Computed values

## HfV5W2 in I4/mmm
DFT (PBEsol) results
volume: 14.5 Å³/atom

## rhombohedral Cs1 Te2 Y1 in R3m
B1WC results
calculated smallest direct gap: 2.665 eV

## monoclinic S1 Se1 Sn3 Te3 Zn2 in Cm
r2SCAN meta-GGA results
hole mass (harmonic mean over directions): 0.392 m_e

## orthorhombic Hg4 Se2 Te3 Zn1 in Imm2
r2SCAN meta-GGA results
lattice constant a: 4.459 Å
lattice constant b: 4.482 Å
lattice constant c: 31.56 Å
density: 7.415 g/cm³
mean distance to the nearest neighbour: 2.711 Å

## cubic Ca3 Y1 in Pm-3m
r2SCAN meta-GGA results
remark: without LO-TO splitting
highest zone-center phonon frequency: 179 cm-1

## monoclinic In1 N3 Sc2 in C2/c
HSE06 hybrid DFT results
lattice constant a: 5.553 Å
lattice constant b: 9.631 Å
lattice constant c: 5.577 Å
density: 5.832 g/cm³
mean distance to the nearest neighbour: 2.230 Å
β of the conventional cell: 109.6 °

## hexagonal As1 Be1 Rb1 in P-6m2
PET-OMAD-S (machine-learned potential) results
elastic constant C44: 21.59 GPa
Poisson's ratio (Hill average): 0.190
longitudinal speed of sound in a polycrystal: 4.562 km/s
transverse speed of sound in a polycrystal: 2.823 km/s
elastic Debye temperature: 322.6 K

## tetragonal Ni1 Pd1 Zr4 in I422
r2SCAN meta-GGA results
density: 7.621 g/cm³
mean distance to the nearest neighbour: 2.758 Å
lattice constant a: 6.599 Å
lattice constant c: 5.303 Å
mean distance from the Pd site to its 10 nearest neighbours: 2.779 Å

## orthorhombic Ca1 Li2 Se2 Sn1 Te2 in Fmm2
TM results
volume: 25.4 Å³/atom

## MnPdO4 in P-1
HSE06 hybrid DFT results
calculated band gap: 2.67 eV

## cubic Ca1 In1 Li1 Sc1 in F-43m
optB86b-vdW results
density of states within about 0.2 eV of the Fermi level: 0.716 states/eV per atom
mean Fermi velocity: 3.051 10⁵ m/s

## NaInAs2O7 in C2
SevenNet-l3i5 (machine-learned potential) results
volume: 13.9 Å³/atom
experimental value: NaInAs2O7 (C2/c): volume 13.10 Å³/atom (293 K, diffraction)

## Cs2AuPbF6 in Fm-3m
TM results
formation energy: -2.14 eV/atom

## LiCuHfBr6 in R3, +2.25% shear strain between [1-100] and [0001]
r2SCAN+D3(BJ)-ATM results
energy relative to the unstrained cell: 0.218 meV/atom
shear stress: 0.115 GPa

## Li2RhIn in F-43m, on the lattice of Li2AgIn
PBEsol+DMFT results
largest lasting moment of a d shell in the paramagnet: 0.059 μB
largest instantaneous moment of a d shell: 1.103 μB
mass enhancement of the quasiparticles: 1.093

## hexagonal InFeO3
HSE12s results
remark: not the ground state; without LO-TO splitting
highest zone-center phonon frequency: 689 cm-1

## t-LaNbO4
SevenNet-0 (machine-learned potential) results
formation energy: -3.14 eV/atom

## monoclinic Hf1 Nb1 in P21/m
AM05 results
calculated band gap: 0.00 eV
experimental value: Hf1 Nb1 (phase not stated): band gap 0 eV (a metal, no gap)

## hexagonal As1 Rb1 Zn1 in P63/mmc
r2SCAN meta-GGA results
formation energy: -0.58 eV/atom

## triclinic O12 Pb5 Sn3 in P1, biaxially strained by +1% in the (001) plane, cell otherwise fixed
r2SCAN+SOC results
calculated smallest direct gap: 1.161 eV

## trigonal Al3 As2 Ga3 P4 in P3m1
PET-OMAD-S (machine-learned potential) results
bulk modulus: 76 GPa

## Zr2TiAuN in P4/mmm
DFT (PBEsol) results
elastic constant C13: 102.1 GPa
elastic constant C33: 345.0 GPa
elastic constant C44: 72.52 GPa
largest spin moment on one atom: 0.300 μB
Poisson's ratio (Hill average): 0.292
longitudinal speed of sound in a polycrystal: 5.682 km/s

## monoclinic Co1 Mn1 Ni10 in C2/m
PET-OMat-S (machine-learned potential) results
shear modulus (Hill average): 92.49 GPa
Young's modulus (Hill average): 237.8 GPa
highest zone-centre vibration of the computed cell: 298.6 cm⁻¹
energy of mixing from MnNi5 and CoNi5 in the Cmmm structure: -1.296 meV/atom
Poisson's ratio (Hill average): 0.285
longitudinal speed of sound in a polycrystal: 5.895 km/s

## tetragonal Au1 Ba1 Ge2 In1 in I4mm
r2SCAN meta-GGA results
phonon-limited resistivity at 300 K: 17.4 μΩ cm